Calculated properties

With GGA-PBEsol, we obtain for Sr2Mg2Ag4Al3In (Cm) a compression modulus of 55 GPa.

With GGA-PBEsol, we obtain for NaAg3Br3I (P4/mmm) a compression modulus of 41 GPa.

Calculations on CaLa2InS (P4/mmm) with GGA-PBEsol yield a compression modulus of 51 GPa.

With MACE-MPA-0 (machine-learned potential), we obtain for KNa2BiBr6 (R3) a compression modulus of 14 GPa.

With GGA-PBEsol, we obtain for OsIn3 (P42/mnm) a compression modulus of 106 GPa.

With PET-OMat-S (machine-learned potential), we obtain for Pb2Fe2OS2F2 (I4/mmm) a compression modulus of 72 GPa.

Calculations on MgSc2CSn (P4/mmm) with GGA-PBEsol yield a compression modulus of 98 GPa.

With GGA-PBEsol, we obtain for CaWO4 (I41/amd) a compression modulus of 79 GPa. In the lab, CaWO4 (scheelite, I41/a) shows a bulk modulus of 77 GPa (powder, high-pressure X-ray diffraction).

Calculations on NaTlAu2Te2 (P-3m1) with GGA-PBEsol yield a compression modulus of 38 GPa.

Calculations on La2NiAg (P4/mmm) with GGA-PBEsol yield a compression modulus of 63 GPa.

With SevenNet-l3i5 (machine-learned potential), we obtain for RuRh3Al4 (Pmmm) a compression modulus of 205 GPa.

With PET-OMAD-S (machine-learned potential), we obtain for MgYAu2Cd2 (P-3m1) a compression modulus of 80 GPa.

Calculations on Sr2Mg4Bi3Sb (Amm2) with PET-OMAD-S (machine-learned potential) yield a compression modulus of 34 GPa.

With SevenNet-0 (machine-learned potential), we obtain for Zr5TiO3 (P31m) a compression modulus of 201 GPa.

With GGA-PBEsol, we obtain for Gd2Co2SiGe5 (Amm2) a compression modulus of 113 GPa.

With SevenNet-l3i5 (machine-learned potential), we obtain for Ta4VN5 (P-6m2) a compression modulus of 336 GPa.

With GGA-PBEsol, we obtain for NbVP (P-62m) a compression modulus of 234 GPa.

With PET-OMAD-S (machine-learned potential), we obtain for Ba2ScSbO6 (Fm-3m) a compression modulus of 144 GPa.

Calculations on Bi3Sb2Se (P-3m1) with DFT-LDA yield a compression modulus of 64 GPa.

With GGA-PBEsol, we obtain for MgCo2In (Fm-3m) a compression modulus of 135 GPa.

Calculations on Sc6Co3InGa2 (Cmmm) with r²SCAN (remark: doubtful) yield a compression modulus of 89 GPa.

Calculations on IrSnS (P21/c) with GGA-PBEsol yield a compression modulus of 149 GPa.

Calculations on Al5P2As2Sb (I-4m2) with r²SCAN yield a compression modulus of 77 GPa.

Calculations on RbVOBr3Cl (P1) with PET-OMat-S (machine-learned potential) (remark: doubtful: it relaxed to a cell whose proportions differ from the given one's by over 8%) yield a compression modulus of 5 GPa.